First-principles data

DSH run on Li9NSe3 (Pm-3m), keeping the Li9NS3 lattice finished: computed band-gap energy = 3.86 eV
r2SCAN meta-GGA run on Cs2HgGeSe4 (I-42m) finished: static dielectric constant κ = 9.6
r2SCAN meta-GGA run on SrHfNb2O8 (C2/m) (remark: doubtful) finished: hole conductivity effective mass (directional harmonic mean) = 2.083 m_0
r²SCAN+rVV10 run on TaWMo2S8 (P3m1), keeping the TaWV2S8 lattice finished: electronic density of states near the Fermi level (within about 0.4 eV) = 0.176 states/eV per atom
HSE06 hybrid DFT run on KBrCl2 (R-3m) (remark: doubtful) finished: hole conductivity effective mass (directional harmonic mean) = 2.514 m_0
DFT (PBEsol) run on Na2LiSb (F-43m) finished: elastic stiffness coefficient c44 = 20.92 GPa, ν (Hill average) = 0.274, speed of sound (longitudinal, polycrystalline) = 3.735 km/s, S-wave velocity of the polycrystalline material = 2.084 km/s, elastic Debye temperature θ_D = 243.7 K
r2SCAN meta-GGA run on HfNb2Pt (P4_2/mmc) finished: V/N = 17.9 Å³ per atom
r²SCAN+rVV10 run on Rb2TaSBr5 (I4mm) finished: ΔH_f = -1.71 eV/atom
r²SCAN-L run on delafossite copper aluminum oxide (R-3m), +1.5% (10-10) biaxial strain finished: computed direct gap E_g,dir = 2.697 eV
r²SCAN+SOC run on Sr2Cd4AlInSi2 (C2) finished: V/N = 23.9 Å³ per atom
DFT-LDA run on Nb2RuAl3 (R-3m) finished: ΔH_f = -0.43 eV/atom
HSE06 hybrid DFT run on Al3P2Sb (Cm) finished: V/N = 23.2 Å³ per atom
DFT (PBEsol) run on RuAl2 (I4/mmm) (remark: doubtful: it relaxed to a cell whose proportions differ from the given one's by over 8%) finished: V/N = 13.7 Å³ per atom
PET-OMat-S (machine-learned potential) run on BiInS2 (R3m) finished: Hill-averaged shear modulus G_H = 10.56 GPa, Young's modulus (Voigt–Reuss–Hill average) = 27.62 GPa, elastic stiffness coefficient c11 = 51.39 GPa, elastic stiffness coefficient c12 = 18.29 GPa, elastic stiffness coefficient c13 = 14.07 GPa, elastic stiffness coefficient c33 = 29.47 GPa
DFT (PBEsol) run on Pd2Co3 (I4/mmm) finished: computed band-gap energy = 0.00 eV
BEEF-vdW run on potassium lanthanum sulfide (P6_3/mmc) finished: V/N = 29.9 Å³ per atom; vs experiment: KLaS2 (R-3m): volume = 28.79 Å³/atom (300 K, diffraction)
MACE-MPA-0 (machine-learned potential) run on CsLiSe (P-6m2) finished: lowest optical phonon frequency at Γ (imaginary shown as negative) = 68.07 1/cm
DFT-LDA run on Mg6SnS8 (Fm-3m) finished: hole conductivity effective mass (directional harmonic mean) = 0.771 m_0
PBEsol+D4 run on CaCuO2 (P4/mmm) (remark: without LO-TO splitting) finished: maximum zone-center phonon frequency (no LO-TO splitting) = 612 1/cm; vs experiment: CaCuO2 (infinite-layer, P4/mmm): highest zone-centre phonon = 573 cm⁻¹ (film, 300 K, infrared reflectivity)
DFT (PBEsol) run on Au2Ag8InSb (C2/m), at 2.5 GPa (remark: doubtful) finished: electronic density of states near the Fermi level (within about 0.4 eV) = 0.243 states/eV per atom
r²SCAN+D4 run on SrO3 (Aea2), shear strain of +1.5% between the [100] and [010] directions finished: lowest optical phonon frequency at Γ (imaginary shown as negative) = 63.38 1/cm, average ε_∞ = 2.869, polarization-averaged long-wavelength refractive index = 1.694
DD-r²SCANH+SOC run on KNa4Br5 (R-3m), keeping the KNa4Cl5 lattice finished: computed band-gap energy = 7.49 eV
PET-MAD-S 1.6 (machine-learned potential) run on InAlPAs (P3m1), at 1 GPa finished: directionally averaged lattice thermal conductivity κ_L at 300 K = 34.84 W m⁻¹ K⁻¹, basal-plane (⊥ c) lattice thermal conductivity at T = 300 K = 37.35 W m⁻¹ K⁻¹, κ_ph ∥ c at 300 K = 29.82 W m⁻¹ K⁻¹, average lattice thermal conductivity of the isotopically pure crystal at 300 K = 34.93 W m⁻¹ K⁻¹
DFT (PBEsol) run on Sr2Pt3Ge (R-3m) finished: crystal density = 11.85 g/cm3, ⟨d_NN⟩ = 2.824 Å, cell parameter a = 5.639 Å, lattice parameter c = 12.72 Å, mean distance d_avg of the 12 nearest atoms from the Pt site = 2.982 Å